Computed values

Task: estimate the r²SCAN+U result for ScCrO3 [P213].
Answer: maximum spin moment within an atomic sphere 2.43 μB, mean spin-splitting energy over the uppermost 1 eV of the occupied bands 0.009 eV and mean spin splitting ⟨ΔEs⟩ of the empty bands (lowest 1 eV) 0.026 eV
Experimentally, ScCrO3 (Pnma) has an ordered moment of 2.7 μB (for Cr, at 1.5 K, by neutron diffraction, on a powder).

Q: What does r²SCAN+U give for monoclinic BaNi3P4O14 [P21/c]?
A: The calculated minimum direct band gap is 4.11 eV.

Task: estimate the r²SCAN+rVV10 result for monoclinic Cu2SeBr3 [C2/m].
Answer: magnetic moment per atom 0.09 μ_B/atom

Q: What does DFT-r2SCAN give for tetragonal Pb2Sc4N [I4/mmm]?
A: The partial DOS of Sc 3d states at EF per eV and Sc atom is 1.04, the partial DOS of Pb 6s states at EF per eV and Pb atom is 0.008, the partial DOS of Pb 6p states at EF per eV and Pb atom is 0.098 and the partial DOS of N 2p states at EF per eV and N atom is 0.028.

Task: estimate the DFT-r2SCAN result for triclinic AuGe13Si17P [P1].
Answer: density of states at the Fermi level 0.11 per eV per atom

Q: What does r²SCAN+rVV10 give for triclinic C18H20CuN6O10 [P-1]?
A: The formation energy from the elements is -0.40 eV per atom.

Task: estimate the r²SCAN+rVV10 result for triclinic C14H20Cl2N4O4 [P-1].
Answer: effective mass of holes at 14° to the ac-plane normal 6.6 mₑ and m*h (16° off [1−1−1]) 26 mₑ

Q: What does DFT-r2SCAN give for orthorhombic Au5AgSr6 [Cmmm]?
A: The average Sr Bader charge is 1.34 e, the average Ag Bader charge is -1.05 e and the average Au Bader charge is -1.40 e.

Task: estimate the DFT-r2SCAN result for tetragonal PtMg [P4/mmm].
Answer: principal EFG component Vzz at the Mg site 0.33 ×10²¹ V/m², quadrupole asymmetry parameter for magnesium 0.00, magnitude of the Mg quadrupole coupling constant 1.60 MHz and highest zero-field quadrupole resonance frequency of the Mg nuclei 0.480 MHz

Task: estimate the DFT-r2SCAN result for monoclinic In2Au4Si [P21/m].
Answer: Si 3p orbital occupancy per atom 2.7 and EF-referenced center of mass of the occupied Si 3p partial DOS -4.12 eV

Q: What does r²SCAN+rVV10 give for PdIrTe6 [R-3]?
A: The optical reflectivity R at 450 nm is 60 %, the optical reflectivity R at 550 nm is 65 %, the optical reflectivity R at 633 nm is 66 % and the optical reflectivity R at 650 nm is 66 %.

Task: estimate the r²SCAN+SOC result for trigonal ordered Rb1.5K0.5CO3 [P-3m1].
Answer: magnitude of the valence-band spin splitting 0.00 meV, valence-band spin-splitting coefficient α 0.00 eV Å, energy separation of the spin-split conduction bands 0.00 meV and coefficient α of the linear-in-k spin splitting in the conduction band 0.00 eV Å